Formula, Space group, System, Functional, Remark, Result, expt.
ε-Ag3Sn, "Pmmn, No. 59", "(100)-oriented surface, 11.9 Å thick layer", r2SCAN meta-GGA, -, electron work function 4.46 eV, -
S3SbTl3, "R3m, No. 160", "neutral missing Sb atom (v_Sb), 28-atom host supercell, chemical potentials taken from the elemental phases", DFT (PBEsol), -, E_f 2.93 eV, -
O2Si, "C2, No. 5", "neutral missing O atom (v_O) (site 5 of 5), calculated in a cell of 24 atoms", HSE06@PBE, -, theoretical width of the largest electronic gap close to E_F 6.489 eV; theoretical energy gap between occupied and unoccupied states 6.489 eV, undoped O2Si (amorphous): band gap 8.9 eV (approximate)
NaLiH8N6C6O8, "P1, No. 1", -, RPBE+D3, doubtful: it includes the strain energy of another functional's geometry, formation energy per atom -0.84 eV/atom, -
B20 RhSn, -, "(001)-oriented surface, 7.7 Å thick layer", optB88-vdW, -, electron work function 4.67 eV, -
HfZr3O8, Pmm2, "Bi substituting for Zr (site 2 of 2), 1 in 6", DFT (PBEsol), -, substitution energy E_sub 8.09 eV, -
NaO2Tl, "R-3m, No. 166", "Cd at the Tl position (Cd_Tl), 1/7 substitution", DFT (PBE), doubtful: it includes the strain energy of another functional's geometry, substitution energy E_sub 0.40 eV, -
Al12Nb, "Im-3, No. 204", "(001)-oriented surface, 11.4 Å thick layer", DFT-LDA, -, DOS within ~0.2 eV of E_F 0.431 states/eV per atom, -
CdMgSSe, "Pmm2, No. 25", -, DFT (PBEsol), -, unit-cell parameter a 4.168 Å; b-axis lattice constant 4.168 Å; unit-cell edge length c 17.52 Å, -
CoFeLi2P2, "P-4m2, No. 115", "Ni at the Li position (Ni_Li), 1/8 substitution", DFT-LDA, doubtful: it includes the strain energy of another functional's geometry, substitution energy E_sub 0.80 eV, -
Mo3S4Se4Ta, "P3m1, No. 156", "As at the Se position (As_Se) (site 2 of 4), with 8.33% arsenic", rev-vdW-DF2, -, unit-cell parameter a 3.269 Å; unit-cell edge length c 25.15 Å; average distance from the impurity site to the 3 nearest atoms 2.552 Å; atomic volume change ΔΩ/Ω_0 -0.534 %, -
MoTe8Zr, "P422, No. 89", -, SCAN, -, theoretical E_gap 0.00 eV, -
ZrTaC2, P4/mmm, "(110) surface, 6.9 Å film", DFT (PBE), -, surface formation energy 1.44 J m-2, -
MgZnO2, Pmn21, "(100) surface, 8.2 Å film", HSE06@PBE, -, EA 3.28 eV, -
NbScSe4, "P2/m, No. 10", -, rev-vdW-DF2, -, B_0 37 GPa, -
cubic perovskite BiAlO3, Pm-3m, -, DFT (PBEsol), doubtful, direction-averaged hole mass m_h (harmonic mean) 1.211 m_e, -
Cu2STe, P4mm, "sheet, 1 layer", r2SCAN meta-GGA, doubtful, electron work function 6.32 eV, -
N3Ti2Zr, "Immm, No. 71", "(001)-oriented surface, 4.6 Å thick layer", DFT (PBE), -, average nearest-neighbour interatomic distance 2.129 Å; film thickness (nucleus to nucleus) 3.128 Å; shortest interatomic distance d_min 2.060 Å, -
ordered NiGe0.5Si0.5, "P21/m, No. 11", -, DFT (PBEsol), -, DOS within ~0.2 eV of E_F 0.314 states/eV per atom, -
HgSSeZn, "R3m, No. 160", "(11-20)-oriented surface, 8.1 Å thick layer", PBE0@PBE, -, theoretical lowest direct bandgap 2.817 eV, -
W, -, "(111)-oriented surface, 4.6 Å thick layer", DFT (PBE), -, average nearest-neighbour interatomic distance 2.502 Å; film thickness (nucleus to nucleus) 3.163 Å; shortest interatomic distance d_min 2.443 Å, -
Cu3InO2, "R-3m, No. 166", "(0001)-oriented surface, 13.1 Å thick layer", DFT (PBEsol), -, ionization potential 4.30 eV, -
ordered Hf0.5Zr0.5, "R-3m, No. 166", "(10-10)-oriented surface, 5.4 Å thick layer", DFT (PBE), -, surface formation energy 1.72 J m-2, -
Cu2GaInO4, "P-6m2, No. 187", "N at the O position (N_O) (site 4 of 4), 1/24 substitution", DFT (PBE), -, net spin magnetization integrated over the cell 1 μ_B; maximum site-projected spin moment 0.174 μ_B, -
HfO6SnSr2, "Pmna, No. 53", -, DFT (PBEsol), doubtful, direction-averaged hole mass m_h (harmonic mean) 2.022 m_e, -
GeO8Si2Sn, "C2, No. 5", "neutral missing O atom (v_O) (site 2 of 4), 24-atom host supercell, chemical potentials taken from the elemental phases", DFT (PBE), -, E_f 3.27 eV, -
N5Nb2Ti3, "C2/m, No. 12", "S at the N position (S_N) (site 3 of 3), 1/15 substitution", r2SCAN meta-GGA, doubtful: it includes the strain energy of another functional's geometry, substitution energy E_sub 2.34 eV, -
CaCoO6Si2 pyroxene, -, -, rVV10+U, -, maximum site-projected spin moment 2.766 μ_B, "ordered moment 3.3 μB (for Co, neutron powder diffraction)"
ordered Zr0.5Ti0.5O2, "C2/m, No. 12", "(100)-oriented surface, 5.1 Å thick layer", DFT (PBEsol), -, theoretical lowest direct bandgap 2.459 eV, "bulk Zr0.5Ti0.5O2 (alloy, Pbcn): band gap 3.65 eV (diffuse reflectance at room temperature)"
ordered Ta0.75Nb0.25C, "Cmmm, No. 65", "Sn at the Ta position (Sn_Ta) (site 2 of 2), 1/12 substitution", r2SCAN meta-GGA, -, substitution energy E_sub 5.75 eV, -
BNi2, "I4/mcm, No. 140", "P at the B position (P_B), 1/8 substitution", WC, doubtful: it includes the strain energy of another functional's geometry, substitution energy E_sub 0.05 eV, -
InGaBAlP4, Pm, -, GFN1-xTB (tight binding), -, volume 20.1 Å³/atom, -